Tl5CdCs3 [Cmcm]
functional: r2SCAN+rVV10
E_f: -0.16 eV/atom

YTl3Br6 [P21/c]
functional: r2SCAN+rVV10
E_f: -1.43 eV/atom

Rb3K7Cd3O8 [Cm]
functional: GGA-PBEsol
E_f: -1.10 eV/atom

Bi2Ge2Te5 [P-3m1]
functional: DFT-LDA
E_f: -0.15 eV/atom
expt.: formation enthalpy -210 kJ/mol (powder, 298 K, EMF of concentration cells)

Al3TlTe5 [P21]
functional: r²SCAN
E_f: -0.53 eV/atom

Co2Sc3F15 [Amm2]
functional: r2SCAN+U
E_f: -3.39 eV/atom

Al3FeZr2 [R-3m]
functional: GGA-PBE
E_f: -0.47 eV/atom

foordite tin niobate
functional: r²SCAN
E_f: -2.59 eV/atom